rock-salt magnesium sulphide (space group Fm-3m) | PBE | a-axis lattice constant 5.224 Å | density ρ 2.627 g cm⁻³ | avg. NN distance rNN 2.612 Å | shortest nearest-neighbor distance 2.612 Å; vs experimental value: a = 5.2 Å (298 K, X-ray powder diffraction), density 2.68 g/cm³ (pycnometry)
C1 Mo1 W1 (space group P2_1/c) | PBE | a-axis lattice constant 5.226 Å | unit cell dimension b 4.749 Å | length of lattice vector c 6.086 Å | density ρ 12.83 g cm⁻³ | avg. NN distance rNN 2.109 Å | ∠(a, c) of the conventional cell 90.35 degrees
Cd1 Hg1 Te3 Zn1 (space group P3m1) | r2SCAN | a-axis lattice constant 4.530 Å | length of lattice vector c 11.16 Å
sodium tetraselenophosphate (space group P-42_1c) | PBE | a-axis lattice constant 7.361 Å | length of lattice vector c 7.423 Å | density ρ 3.433 g cm⁻³ | avg. NN distance rNN 2.528 Å | shortest nearest-neighbor distance 2.245 Å
Zn2AsBr, S substituting for As in a sheet, 1 in 9 | PBE | a-axis lattice constant 4.151 Å | vertical height h between the lowest and highest atoms 3.729 Å | mean distance between the dopant and its 4 nearest neighbours 2.387 Å | relative variation of the area per atom -0.478 %
Al2 Ga2 In1 Sb5 (space group Cm) | PBE | a-axis lattice constant 14.75 Å | unit cell dimension b 4.450 Å | length of lattice vector c 10.89 Å | density ρ 4.896 g cm⁻³ | avg. NN distance rNN 2.703 Å | ∠(a, c) of the conventional cell 119.5 degrees
alpha-sodium cobalt oxide | PBEsol | a-axis lattice constant 2.890 Å | length of lattice vector c 15.37 Å; vs experimental value: a = 2.889, c = 15.609 Å (O3 three-layer trigonal, single crystal, hexagonal setting, single-crystal diffraction)
Ge1 Si2 Sn1 (space group Pmm2) | PBEsol | a-axis lattice constant 4.054 Å | unit cell dimension b 4.076 Å | length of lattice vector c 5.782 Å
antifluorite Na2Se (space group Fm-3m), Cd substituting for Na, 1 in 32 | PBE | a-axis lattice constant 6.854 Å | mean distance between the dopant and its 4 nearest neighbours 2.969 Å | lattice volume change on a per-atom basis 0.499 %
Ge1 N4 Si2 (space group P2_1/m) | PBEsol | a-axis lattice constant 7.742 Å | unit cell dimension b 2.965 Å | length of lattice vector c 7.772 Å
Al1 As5 Ga2 In2 (space group Cm), Pb-on-In substitution (Pb_In) (site 1 of 2), 1 out of 6 | PBEsol | a-axis lattice constant 7.185 Å | unit cell dimension b 4.140 Å | length of lattice vector c 17.15 Å | mean distance between the dopant and its 4 nearest neighbours 2.723 Å | lattice volume change on a per-atom basis 1.473 %
D019 WCo3 | PBE | a-axis lattice constant 5.109 Å | length of lattice vector c 4.096 Å | density ρ 12.94 g cm⁻³ | avg. NN distance rNN 2.500 Å | shortest nearest-neighbor distance 2.484 Å; vs experimental value: a = 5.12, c = 4.116 Å (quoted from experiment)